| Crystal | Symmetry | Theory | Computed band gap Eg [eV] | measured |
|---|---|---|---|---|
| Cs3Ga2(NH3)(NH2)F8 | P1 | HSE06 | 4.72 | - |
| Bi3B5O12 | Pnma | HSE06+D3 | 4.80 | - |
| Y2AgGaO5 | P-6m2 | r2SCAN | 2.84 | - |
| epsilon-InSe | - | DD-r2SCANH with spin-orbit coupling | 1.24 | band gap 1.31 eV (4 K, near-band-edge photoluminescence peak) |
| ZnGa2HfN4 | Pmn21 | HSE06 | 3.43 | - |
| PbGd8O13 | R-3m | HSE06 | 3.26 | - |
| Tl2HfCl6 | Fm-3m | G0W0 with spin-orbit coupling | 6.24 | - |
| ordered Hg0.8Cd0.2S | P3m1 | HSE06 | 0.66 | - |
| AlRhBr2Cl4 | P-1 | HSE06 | 2.48 | - |
| Bi2ZnO4 | P21/c | HSE06 | 3.80 | - |
| CoGaAl2O6 | Pc | HSE06 | 3.96 | - |
| NaZr6Co2Ni2As7 | P-6m2 | r2SCAN | 0.00 | - |
| ScGaSiO5 | Pnma | r2SCAN | 4.45 | - |
| Th4Fe4AlSi3 | P4mm | r2SCAN | 0.00 | - |
| Ni2SiP3 | P21 | r2SCAN | 0.00 | - |
| NbV3O10 | P-4m2 | HSE06 | 2.61 | - |